Calculated properties

| Crystal | Symmetry | Functional | Result | experiment |
|---|---|---|---|---|
| Ca4LiB3N6 | #229 | AFQMC on the volume (with the RPA's size correction) | B0 (AFQMC) 89 GPa; V0 (AFQMC) 12.76 Å³ per atom; AFQMC volume correction 0.5 % | volume = 12.86 Å³/atom (diffraction) |
| Ga3VO7 | R3m | AFQMC on the volume (with the RPA's size correction) | B0 (AFQMC) 150 GPa; V0 (AFQMC) 11.99 Å³ per atom; AFQMC volume correction 1.0 % | - |
| Sr2Ge3O8 | #12 | AFQMC on the volume (with the RPA's size correction) | B0 (AFQMC) 133 GPa; V0 (AFQMC) 12.60 Å³ per atom; AFQMC volume correction -0.3 % | - |
| Al2ScYO6 | #15 | AFQMC on the volume (with the RPA's size correction) | B0 (AFQMC) 146 GPa; V0 (AFQMC) 11.67 Å³ per atom; AFQMC volume correction -0.1 % | - |
| Cs2AgScF6 | Fm-3m | AFQMC on the volume (with the RPA's size correction and r²SCAN's curve) | B0 (AFQMC) 51 GPa; V0 (AFQMC) 17.78 Å³ per atom | - |
| beta-diboron trioxide | #36 | AFQMC on the volume (with the RPA's size correction) | B0 (AFQMC) 173 GPa; V0 (AFQMC) 7.39 Å³ per atom; AFQMC volume correction -0.8 % | bulk modulus = 169 GPa (powder, synchrotron X-ray diffraction in a diamond anvil cell); B2O3 (P3121): volume = 9.05 Å³/atom (diffraction) |